Calculated properties

PET-MAD-S 1.6 (machine-learned potential) predicts that rhombohedral Al3B4N7 in R3m (uniaxial strain ε = -0.5% along [11-20]) has an energy relative to the unstrained structure of 0.254 meV/atom and a uniaxial normal stress (compression negative) of -2.121 GPa.
HISS gives rhombohedral CsUF6 in R-3 a cell volume per atom of 21 Å^3/atom. As measured, it has a volume of 19.58 Å³/atom (diffraction).
HISS gives gamma-MoC (+1.5% equibiaxial strain in (0001), other strain components zero) an average DOS within approximately ±0.2 eV of the Fermi level of 0.150 states/eV per atom.
DFT (r2SCAN) predicts that monoclinic Ge4SSeTe2 in C2/m has a cell volume per atom of 24 Å^3/atom.
r²SCAN+rVV10 gives Pt3S4 in C2/m a theoretical density of 9.899 g/cm3, a mean nearest-neighbour (NN) spacing of 2.389 Å, a unit-cell edge length a of 6.416 Å, a lattice constant b of 3.474 Å, a unit-cell edge length c of 11.04 Å and a conventional-cell β of 103.4 degrees.
DFT (r2SCAN) gives orthorhombic Pt2Cu7 in Immm a Debye temperature Θ_D from the average sound velocity of 311.4 K.
DFT (r2SCAN) predicts that rhombohedral Mn4Co8Sn3Si in R-3m has a cell volume per atom of 13 Å^3/atom.
DFT (r2SCAN) gives monoclinic BaMg3Ge8O20 in Pm an average nearest-neighbor distance at the 8-coordinate Ba site of 2.595 Å.
DFT (r2SCAN) predicts that tetragonal MoCrPt6 in P4/mmm has a cell volume per atom of 15 Å^3/atom.
SOGGA gives tetragonal FePtPdCo in I-4m2 a calculated bandgap energy of 0.0 eV.
DFT (r2SCAN) predicts that orthorhombic TaPtGe in Pnma has a cell volume per atom of 16 Å^3/atom.
HSE12s predicts that monoclinic Ti3Si2O in C2/m has an average DOS within approximately ±0.4 eV of the Fermi level of 0.394 states/eV per atom.
PET-OMat-S (machine-learned potential) predicts that monoclinic Sm2MnIr2 in C2/m has a cell volume per atom of 21 Å^3/atom.
MS-B86bl gives monoclinic LiTi3O6 in Cm an average DOS within approximately ±0.2 eV of the Fermi level of 0.300 states/eV per atom, a spin polarisation near the Fermi level of 96.98 % and a largest on-site spin moment of 0.403 μ_B.
DFT (PBEsol) predicts that monoclinic MoAs2 in C2/m (+1.2% biaxial strain parallel to (001)) has a calculated bandgap energy of 0.0 eV. Measurements on unstrained MoAs2 (C2/m) find a band gap of 0 eV (a metal, no gap).
SevenNet-l3i5 (machine-learned potential) predicts that tetragonal Ta8Co in I4/mmm has a cell volume per atom of 17 Å^3/atom.